DFT results

crystal & symmetry & system & functional & remark & result & measured \\
\hline
diopside (calcium magnesium disilicate) & C2/c & - & rigid-ion Morse (force field) & - & cell volume per atom 11.3 Å³ per atom & volume = 10.98 Å³/atom (diffraction) \\
MgHg2BeS4 & P3m1 & - & MACE-MPA-0+D3(BJ) (machine-learned potential) & - & enthalpy of formation -0.65 eV/atom & - \\
elemental tin & P6_3/mmc & - & r2SCAN+D3(BJ) & - & cell volume per atom 34.8 Å³ per atom & Sn (I41/amd): volume = 27.05 Å³/atom (diffraction) \\
Al2YLaO6 & R32 & -0.5% biaxial strain in the (0001) plane & revPBE & doubtful & directional harmonic mean hole mass ⟨1/mh*⟩⁻¹ 1.661 m₀ & - \\
hexagonal diamond (carbon) & - & +1% biaxial strain in the (0001) plane & PBEsol & - & strain perpendicular to the (0001) plane -0.025 % & - \\
AlBNP & P-6m2 & -2.4% biaxial strain in the (0001) plane & HSE06@PBE & - & calculated direct band gap 1.370 eV & - \\
zinc metasilicate & R32 & +1.2% uniaxial strain along [0001] & PBE & - & lattice parameter along the a axis 4.959 angstrom; unit cell dimension c 13.05 angstrom; crystallographic density Dx 5.071 g/cm³; average nearest-neighbor distance 1.857 angstrom; shortest Si–X distance (X in the first shell) 1.806 angstrom; longest Si–X distance (X = first-shell neighbor) 1.868 angstrom & unstrained ZnSiO3 (ilmenite, R-3): density = 5.253 g/cm³ (X-ray density, powder X-ray diffraction) \\
SbNbSe2Te2 & P-6m2 & on the lattice of AsNbSe2Te2 & PBE+D3(BJ) & - & average nearest-neighbor distance 2.819 angstrom; average of the 6 shortest interatomic distances from the Sb site 3.041 angstrom & - \\
NbSc2PbO6 & R32 & - & PBEsol & - & cell volume per atom 12.7 Å³ per atom & - \\
Fe2TeO6 & P42/mnm & spins ferromagnetic & PBEsol & - & net magnetization 0.29 μB per atom & - \\
CdHf2P2 & P4mm & at 10 GPa & PBEsol & - & lattice parameter along the a axis 4.219 angstrom; unit cell dimension c 5.846 angstrom; crystallographic density Dx 8.478 g/cm³; average nearest-neighbor distance 2.471 angstrom; average of the 4 shortest interatomic distances from the Hf site 2.543 angstrom & - \\
alpha-MnS & Fm-3m & on the lattice of MgS & PBE & - & net magnetization 2.37 μB per atom & - \\
Sn7Si5 & Cm & - & r²SCAN & - & electronic DOS in a window of about ±0.4 eV centered on the Fermi energy 0.059 states/eV per atom & - \\
Ga3Te2Se & - & 2D sheet, +1.5% biaxial strain in its plane & PBE0@PBE & doubtful & E_vac − E_VBM 6.04 eV & - \\
PbHgS2 & P3m1 & on the lattice of PbCdS2 & PBE & - & electron effective mass m* 0.19 m₀ & - \\
cubic LaAlO3 & Pm-3m & -1.5% biaxial strain in the (110) plane & PBEsol & - & cell volume per atom 10.5 Å³ per atom & unstrained LaAlO3 (Pm-3m): volume = 11.08 Å³/atom (diffraction) \\